{"compound": "Al5RuSc", "space_group": "P4/mmm", "method": "rMS-RPBEl", "mean atomic volume [Å³ per atom]": 17.3}
{"compound": "GaIn4N4As", "space_group": "I-4m2", "method": "GFN1-xTB (tight binding)", "mean atomic volume [Å³ per atom]": 17.9}
{"compound": "Sb2STe2", "space_group": "Cm", "system": "at 6 GPa", "method": "rev-vdW-DF2", "mean atomic volume [Å³ per atom]": 25.7}
{"compound": "Pt4NiCu3", "space_group": "P4/mmm", "system": "-1.5% uniaxial strain along [100]", "method": "PBEsol", "mean atomic volume [Å³ per atom]": 13.1}
{"compound": "TaHg3", "space_group": "P-6m2", "method": "r2SCAN", "mean atomic volume [Å³ per atom]": 20.5}
{"compound": "Sn8CuNi", "space_group": "C222", "method": "PBEsol", "mean atomic volume [Å³ per atom]": 22.7}
{"compound": "InTi4GeN2", "space_group": "P-6m2", "method": "r2SCAN", "mean atomic volume [Å³ per atom]": 13.6}
{"compound": "Ba3Sb2P", "space_group": "P-62m", "method": "TM", "mean atomic volume [Å³ per atom]": 38.7}
{"compound": "Ba4TeSI2", "space_group": "P2/m", "method": "MACE-MPA-0 (machine-learned potential)", "mean atomic volume [Å³ per atom]": 41.1}
{"compound": "ZrMoSnSe6", "space_group": "P3m1", "method": "r2SCAN+rVV10", "mean atomic volume [Å³ per atom]": 24.1}
{"compound": "C5H10N2O6", "space_group": "P2_1", "system": "pressurized to 4 GPa", "method": "r2SCAN+D3(BJ)", "mean atomic volume [Å³ per atom]": 7.5, "experimental value": "C5H10N2O6 (P21) at ambient pressure: volume 9.01 Å³/atom (80 K, diffraction)"}
{"compound": "WC-type TaN", "system": "ε_biax = -2.4% in the (10-10) plane", "method": "vdW-DF3-opt2", "mean atomic volume [Å³ per atom]": 10.4, "experimental value": "unstrained TaN (P-6m2): volume 10.78 Å³/atom (diffraction)"}
{"compound": "Ni5B2", "space_group": "Cmmm", "system": "magnetic ordering: ferromagnetic", "method": "PBEsol", "mean atomic volume [Å³ per atom]": 9.0}
{"compound": "Nb5Ta3N8", "space_group": "P3m1", "method": "r2SCAN", "mean atomic volume [Å³ per atom]": 10.8}
{"compound": "Ga3TiSn2N2", "space_group": "P3m1", "method": "r2SCAN", "mean atomic volume [Å³ per atom]": 20.4}
{"compound": "W5Ta4Hf", "space_group": "P4/mmm", "method": "r2SCAN", "mean atomic volume [Å³ per atom]": 17.1}